First-principles data

| crystal | symmetry | system | measured | method | remark | result |
|---|---|---|---|---|---|---|
| platinum | Fm3̄m | - | volume = 15.09 Å³/atom (diffraction) | EAM (force field) | - | mean atomic volume 15.1 Å³/atom |
| HfZr₂Ti₂N₅ | R3̄m | -1.6% biaxial strain in the (0001) plane | - | SevenNet-l3i5 (machine-learned potential) | - | mean atomic volume 11.0 Å³/atom |
| half-Heusler ThPtSn | - | - | - | r²SCAN | - | mean atomic volume 26.2 Å³/atom |
| barium aluminum tantalate | P4/mmm | -1% biaxial strain in the (001) plane | - | GGA-PBEsol | without LO-TO splitting | highest optical phonon frequency at Γ 681 cm⁻¹ |